First-principles data

[r²SCAN] CaSc2S4 [Cmcm, #63]: volume = 20.8 Å³ per atom; vs lab value: CaSc2S4 (Pnma): volume = 20.63 Å³/atom (diffraction)
[r²SCAN] Ti2GeWN6 [P21/c, #14]: volume = 10.6 Å³ per atom
[r²SCAN] LiMgSc5V2N8 [P3m1, #156]: volume = 10.5 Å³ per atom
[r²SCAN] SrMoFe [P4/nmm]: volume = 27.9 Å³ per atom